Computed values

## Sr2TiAlO6 [No. 225]
PBEsol results
bulk modulus B: 173 GPa

## rock-salt CdO, (001) in-plane biaxial strain of -0.8%
LAK results
atomic volume: 13.6 Å^3/atom
lab value: unstrained CdO (Fm-3m): volume = 12.94 Å³/atom (diffraction)

## Na2InGaTe4 [No. 121]
HSE06 results
theoretical VBM–CBM gap: 1.24 eV

## AgInTe2 [No. 160]
PBEsol results
electronic density of states near the Fermi level (within about 0.2 eV): 0.183 states/eV per atom
average band velocity magnitude at E_F: 3.591 10⁵ m/s
Hill shear modulus: 10.59 GPa
Young's modulus (Voigt–Reuss–Hill average): 29.34 GPa
relative energy vs. the I-42d polymorph: 51.13 meV per atom
Poisson's ratio from the Hill-averaged bulk and shear moduli: 0.386

## YTiB4 [No. 47], (1,1) superlattice
PBEsol results
longitudinal wave velocity of the polycrystalline aggregate: 9.618 km/s
transverse elastic wave velocity in the polycrystal: 6.154 km/s
elastic Debye temperature θ_D: 931.0 K

## NaAgO2 [No. 15]
LDA results
remark: doubtful
m_e*: 1.47 mₑ

## Ba2Zn3 [No. 164]
PBEsol+D3(BJ) results
ΔH_f: -0.11 eV per atom

## ZrRuRhZn [No. 47]
HSE06 results
atomic volume: 15.1 Å^3/atom

## Ru2Pt3 [No. 166], (0001) in-plane biaxial strain of +1.6%
PBEsol results
atomic volume: 14.7 Å^3/atom

## SrPtZn2 [No. 160]
PET-OMat-S (machine-learned potential) results
remark: without LO-TO splitting
maximum zone-center phonon frequency (no LO-TO splitting): 195 cm^-1

## CaCu2Au3 [No. 191]
GAM results
theoretical VBM–CBM gap: 0.00 eV

## La2Ni3PdAs4 [No. 21]
PBEsol results
remark: doubtful: the cell and its end members may not have kept one structure
mixing energy relative to LaNi2As2 and LaPd2As2 in the I4/mmm structure: 16.07 meV per atom